Task: estimate the LDA result for tetragonal CuGa₂AsS₂ (I4̄m2) (remark: doubtful: the gap is so narrow that the bands may be crossed or inverted).
Answer: calculated direct gap Eg,dir 0.140 eV

Q: What does HSE06 give for rhombohedral InGa₅ScSb₇ (R3m)?
A: The calculated direct gap Eg,dir is 0.678 eV and the reciprocal of the direction-averaged inverse hole effective mass is 0.189 mₑ.

Task: estimate the PET-OMat-S (machine-learned potential) result for rhombohedral MgCrF₆ (R3̄).
Answer: volume per atom 13.2 Å³/atom
When it is measured, the volume is 12.29 Å³/atom (diffraction).

Task: estimate the PBEsol result for trigonal KLiZnO₂ (P3m1) (remark: without LO-TO splitting).
Answer: highest optical phonon frequency at Γ 548 cm^-1

Task: estimate the r2SCAN result for monoclinic SrO₂ (C2/c) (remark: without LO-TO splitting).
Answer: highest optical phonon frequency at Γ 890 cm^-1
Experimentally, SrO2 (I4/mmm) has a highest zone-centre phonon of 865 cm⁻¹ (powder, Raman).

Task: estimate the PET-OMAD-S (machine-learned potential) result for rhombohedral TiTaCN (R3̄m).
Answer: K0 275 GPa

Task: estimate the MVS result for rhombohedral CdTlAsSe (R3m).
Answer: reciprocal of the direction-averaged inverse hole effective mass 0.125 mₑ

Task: estimate the PBEsol result for orthorhombic Ta₄CN₃ (Cmm2).
Answer: calculated bandgap energy 0.00 eV

Q: What does HSE06 give for rhombohedral Li₃VS₃Se (R3m)?
A: The formation enthalpy is -1.20 eV atom⁻¹.

Q: What does PBEsol give for hexagonal Ti₆AlSb₂ (P6̄2m) (in the Ti₆SnSb₂ lattice) (remark: doubtful)?
A: The basal-plane resistivity due to electron-phonon scattering at 300 K is 147.4 μΩ-cm, the c-axis electron-phonon resistivity at 300 K is 34.53 μΩ-cm, the EPC constant λ is 0.193 and the electronic MFP λe (T = 300 K) is 5.129 nm.

Q: What does PET-OMat-S+D3(BJ) (machine-learned potential) give for tetragonal Ga₂Al₃Sb₅ (I4̄m2)?
A: The lowest optical phonon frequency at Γ (imaginary shown as negative) is 47.39 cm^-1.

Q: What does rigid-ion Morse (force field) give for monoclinic CaAl₂O₄ (P2₁/m) ((001) in-plane biaxial strain of +0.8%)?
A: The volume per atom is 10.4 Å³/atom.
When unstrained CaAl2O4 (P21/c) is measured, the volume is 12.76 Å³/atom (diffraction).

Q: What does PBEsol give for cubic ScNi₅ (F4̄3m) ((111) in-plane biaxial strain of +0.8%) (remark: without LO-TO splitting)?
A: The highest optical phonon frequency at Γ is 405 cm^-1.

Task: estimate the r²SCAN+D3(BJ) result for orthorhombic SiO₂ (C222₁) (uniaxial strain ε = +3% along [001]).
Answer: lowest optical phonon frequency at Γ (imaginary shown as negative) 45.76 cm^-1, orientationally averaged electronic relative permittivity εr,∞ 2.158 and direction-averaged n(0) 1.469
As measured, unstrained SiO2 (amorphous, fused quartz) has a refractive index of 1.47 (approximate). As measured, unstrained SiO2 (phase not stated) has an electronic permittivity of 2.37.

Task: estimate the optB88-vdW result for trigonal SnHfS₂Se₂ (P3m1) (in the SnPtS₂Se₂ lattice).
Answer: calculated direct gap Eg,dir 1.180 eV

Task: estimate the HSE06 result for cubic Rb₂NaScCl₆ (Fm3̄m) (in the Rb₂NaAlCl₆ lattice).
Answer: mean NN distance 2.702 Å and avg. NN distance at the Sc site (6 neighbors) 2.454 Å